Computed values

At the r²SCAN+D3(BJ) level, Al3PAs2 (I-4m2) shows a calculated bandgap energy of 1.80 eV. According to HISS, ZnAu2Pd2 (I4/mmm) has a calculated bandgap energy of 0.00 eV. According to rVV10, Ge2AsPSe2 (P-1) (remark: doubtful: the gap is so narrow that the bands may be crossed or inverted) has a calculated bandgap energy of 0.07 eV. At the HSEsol level, ordered Mg0.5Cd0.5SnPAs (P1) (-1.5% uniaxial strain along [100]) shows a calculated bandgap energy of 1.29 eV. According to HSE, ordered In0.6Al0.4P (I-4m2) has a calculated bandgap energy of 2.08 eV. When In0.6Al0.4P (alloy, P63mc) is measured, the band gap is 2.23 eV (nanostructure, 300 K, photoluminescence). At the HSE level, ZnRb2I3Cl (Immm) shows a calculated bandgap energy of 2.56 eV. According to GGA-PBEsol, ZnNi4Sc (F-43m) has a calculated bandgap energy of 0.00 eV. At the mBJ level, WGaO4F (P4/nmm) shows a calculated bandgap energy of 4.89 eV.